formula	space group	functional	result	expt.
V2Mn3Co	R-3m	SevenNet-0 (machine-learned potential)	formation energy -0.12 eV per atom	-
rock-salt neptunium arsenide	-	r²SCAN	atomic volume 25.4 Å^3/atom	volume = 24.67 Å³/atom (diffraction)